| crystal | space group | system | method | result | experiment |
|---|---|---|---|---|---|
| Ge₈S₃Se₃Te₂ | Cm | 2D sheet, number of layers: 2 | HISS | calculated min. direct gap 1.627 eV | - |
| Li₂O | P4₂/mnm | - | GW (G₀W₀@PBEsol) | calculated min. direct gap 5.409 eV | - |
| SrYCuSe₃ | P2₁/m | (010)-oriented surface, t_film = 8.1 Å | DFT (r2SCAN) | calculated min. direct gap 1.959 eV | - |
| ZrPbO4 | I41md | (110) surface, 4.9 Å film | r²SCAN+rVV10 | calculated min. direct gap 1.789 eV | - |
| Sr5S4Se | C2/m | - | HSEsol | calculated min. direct gap 3.582 eV; hole effective mass (harmonic mean over directions) 0.571 m₀ | - |
| MgCuP | P4/nmm | - | DFT (r2SCAN) | calculated min. direct gap 0.898 eV | - |
| Ca₂Ti₃O₈ | C2/m | (110)-oriented surface, t_film = 10.4 Å | hybrid DFT (HSE06) | calculated min. direct gap 4.667 eV | - |
| LiO | Pnma | - | r²SCAN+rVV10 | calculated min. direct gap 3.642 eV | LiO (P63/mmc): optical gap = 3.0 eV (powder, 295 K, UV/Vis diffuse reflectance) |
| GaAl₂P₂Sb | Cm | (010)-oriented surface, t_film = 10.0 Å | HSE12s+SOC | calculated min. direct gap 1.470 eV | - |
| HgS | P4₂/mnm | (100)-oriented surface, t_film = 14.3 Å | HSEsol+SOC | calculated min. direct gap 1.017 eV | bulk HgS (red HgS, P3121): band gap = 2.1 eV |
| BiInSe₃ | Pnma | (100)-oriented surface, t_film = 9.8 Å | HSE03+SOC | calculated min. direct gap 1.412 eV | - |
| Li2TlCl3 | Immm | (010) surface, 5.1 Å film | HISS | calculated min. direct gap 5.965 eV | - |